According to r²SCAN+rVV10, MnWSiS6 in P1 has an energy of formation of -0.7 eV per atom.
At the r2SCAN meta-GGA level, La$_5$Ni$_2$As in P4/mmm shows a net moment of 0.0 μB per atom.
According to r²SCAN+rVV10, GdBi$_3$O$_6$ in Ia$\bar{3}$ has a theoretical band gap of 2.8 eV.
At the AFQMC on the volume (with the RPA's size correction and r²SCAN's curve) level, Mg$_2$Ge$_3$O$_8$ in C2/m shows a bulk modulus by AFQMC of 161 GPa and a volume by AFQMC of 10.35 Å³ per atom.
According to r²SCAN+rVV10, BiSi$_2$Se$_6$ in P2$_1$ has a theoretical least direct gap of 0.83 eV.
According to r2SCAN meta-GGA, Cr$_4$CoAlB$_4$ in Pmm2 (remark: the magnetic order is undecided) has a net moment of 0.2 μB per atom.
At the r2SCAN meta-GGA level, HfSi$_2$N$_4$ in Cc shows an energy of formation of -1.4 eV per atom.
According to r²SCAN+rVV10, α-As2Te3 in C2/m has a shear modulus of 18 GPa and a Young's modulus of 45 GPa.
In experiments on Fe2AlB2 (Cmmm), the band gap is 0 eV (metallic, no gap). According to r²SCAN+DMFT at 600 K with U = 6.5 eV and a fixed double counting, paramagnetic, Fe2AlB2 in Cmmm (u: 6.5, double counting: fixed, bands: r2scan, kelvin: 600) has a paramagnet's gap by DMFT of 0.0 eV, a paramagnet's largest lasting local moment along one axis by DMFT of 0.60 μB and a largest instantaneous local moment along one axis by DMFT of 1.73 μB.
According to HSE06 hybrid DFT, BaB$_3$C$_2$N in Pmma has a theoretical band gap of 0.0 eV.
At the r²SCAN+U+rVV10 level, CsFeTi$_2$O$_6$ in Immm shows a shear modulus of 32 GPa and a Young's modulus of 84 GPa.
At the r²SCAN+U level, FeO in C2/c (remark: not an altermagnet) shows a spin polarisation of a current along its best direction of 0.00 %, a largest altermagnetic splitting of 0.00 eV and a mean altermagnetic splitting of 0.000 eV.
At the r2SCAN meta-GGA level, Fe$_2$RuGe$_7$ in I4/mmm shows an energy of formation of 0.1 eV per atom.
At the r²SCAN+rVV10 level, TlCaCd4O(OH)6F5 in Pm shows a cohesive energy of 3.77 eV/atom.
At the r²SCAN+rVV10 level, FeGa2S5 in Pnnm shows a density of 3.91 g/cm³, an energy above competing phases of 140 meV/atom and a cohesive energy of 3.88 eV/atom.
According to r²SCAN+rVV10, Mg$_5$CrAs$_4$ in P2$_1$/m (remark: the magnetic order is undecided) has a largest atomic moment of 3.22 μB, a magnetisation of 0.00 T and a size of the spin polarisation at Fermi level of 0.00 %.
According to a learned potential, at 300 K with vibrations, on a structure that the potential relaxed and DFT didn't, Sr$_2$HfS$_4$ in Pbam has a volume at 300 K with vibrations by a learned potential of 24.77 Å³ per atom.
At the r2SCAN meta-GGA level, CrAu$_7$Bi in P4mm shows a volume of 20 Å³ per atom.
According to r2SCAN meta-GGA, Mg$_{19}$SiO$_2$N$_{10}$ in P6$_3$/mmc has a net moment of 0.0 μB per atom.
According to r²SCAN+rVV10, AgGaSnO$_2$ in C2/m has a net moment of 0.0 μB per atom.
Experimentally, Sr2YFe3O8 (P4/mmm) has a volume of 12.52 Å³/atom (diffraction). According to r2SCAN meta-GGA, Sr2YFe3O8 in P4/mmm has a volume of 12 Å³ per atom.
According to HSE06 hybrid DFT, SiBr$_4$ in Pbcn has a theoretical least direct gap of 5.44 eV.
According to r²SCAN+rVV10, HfNi4As4 in C2/m has a density of 8.09 g/cm³, an energy above competing phases of 181 meV/atom, a cohesive energy of 4.63 eV/atom and a states at Fermi level of 0.56 per eV per atom.
At the r2SCAN meta-GGA level, Cs$_9$(CN)$_2$I$_7$ in C2/m shows a theoretical band gap of 4.5 eV.
At the r2SCAN meta-GGA level, TaCO$_4$ in P4$_2$/mnm shows a volume of 13 Å³ per atom.
According to r2SCAN meta-GGA, LaMnCoSi$_2$ in P4/nmm has a density of 5.92 g/cm³, an energy above competing phases of -5 meV/atom, a cohesive energy of 4.89 eV/atom and a states at Fermi level of 0.51 per eV per atom.
At the r2SCAN meta-GGA level, Fe$_2$Ta$_4$O$_{13}$ in C2/c shows a largest atomic moment of 3.59 μB, a magnetisation of 0.00 T and a lead of parallel spins over the best other order of -195.2 meV per magnetic atom.
At the r2SCAN meta-GGA level, SrGeRuO$_5$ in C2/c shows a spin polarisation of a current along its best direction of 0.00 %, a largest altermagnetic splitting of 0.00 eV, a mean altermagnetic splitting of 0.000 eV and a lead of the best altermagnetic order over the best other of -2.6 meV per magnetic atom.
According to r2SCAN meta-GGA, Fe$_2$Ga$_3$Al$_5$ in R$\bar{3}$m has a volume of 17 Å³ per atom.
Experimentally, MnSiN2 (Pna21) has a band gap of 3.5 eV (powder, diffuse reflectance). At the r²SCAN+DMFT at 600 K with a fixed double counting, paramagnetic level, MnSiN$_2$ in I$\bar{4}$2d (double counting: fixed, bands: r2scan, kelvin: 600) shows a paramagnet's gap by DMFT of 1.9 eV, a paramagnet's largest lasting local moment along one axis by DMFT of 4.52 μB and a largest instantaneous local moment along one axis by DMFT of 4.57 μB.
At the r2SCAN meta-GGA level, Ba$_3$RhAs$_3$ in C2/m (NM calculation) shows an energy of formation of -1.2 eV per atom.
According to r²SCAN+D4, LaTaN$_2$S in P4mm has a bulk modulus of 116 GPa.